DFT results

Calculations on MgAl2S4 (I-42d) with DFT-r2SCAN yield a formation energy from the elements of -1.04 eV/atom.
Calculations on SrLu2ZnO5 (Cmcm, No. 63) with DFT-HSE06 yield a computed bandgap energy of 4.94 eV.
Calculations on K2HgPdF6 (Fm-3m, No. 225) with DFT-r2SCAN yield a ρ_calc of 4.88 g/cc and an energy of cohesion of 3.26 eV/atom.
With r2SCAN+rVV10, we obtain for KNaBiAs (P2_1/c, No. 14) a formation energy from the elements of -0.45 eV/atom.
Calculations on CsCuCd2Se3 (P42/mmc) with DFT-HSE06 yield a formation energy from the elements of -0.77 eV/atom.
With r2SCAN+U, we obtain for Mn2O3F (Amm2, No. 38) a total magnetic moment per atom of 0.00 Bohr magnetons per atom.
With DFT-r2SCAN, we obtain for Fe3RhN4 (I-42m, No. 121) a ρ_calc of 6.91 g/cc, an energy above the lowest-energy combination of other phases of 200 meV per atom, an energy of cohesion of 4.76 eV/atom and an electronic density of states at the Fermi level N(EF) of 0.31 per eV per atom.
Calculations on Ga2HfTe4 (R-3m) with DFT-r2SCAN yield a computed bandgap energy of 0.20 eV.
As measured, Rb2Gd4Cu4S9 (C2/m) has a volume of 22.10 Å³/atom (diffraction). Calculations on Rb2Gd4Cu4S9 (C2/m, No. 12) with DFT-r2SCAN yield a cell volume per atom of 22.2 Å³/atom.
Calculations on ordered Cs0.5Na0.5MnAs (P4mm, No. 99) with DFT-r2SCAN yield a total magnetic moment per atom of 0.00 Bohr magnetons per atom.
Calculations on KMnCl3 (Pnma, No. 62) with a study of an altermagnet's splitting in HSE06 (with r2SCAN+U+rVV10's k-mesh correction) yield a HSE06-calculated average altermagnetic (AM) splitting of opposite-spin bands of 0.006 eV.
With DFT-r2SCAN, we obtain for MnO2 (I41/amd) a VB-edge O(p) orbital fraction of 76 %.
Calculations on LiCeCuP2 (P3m1, No. 156) with DFT-HSE06 yield a computed bandgap energy of 1.17 eV.
Calculations on ErZnF5 (P2_1/m, No. 11) with DFT-r2SCAN yield a ρ_calc of 6.07 g/cc and an energy above the lowest-energy combination of other phases of 65 meV per atom.
With DFT-r2SCAN, we obtain for Mn3PbN (Pm-3m) a cell volume per atom of 14.6 Å³/atom.
Calculations on NiSnO2(OH)2 (Fdd2, No. 43) with r2SCAN+U yield a cell volume per atom of 8.8 Å³/atom.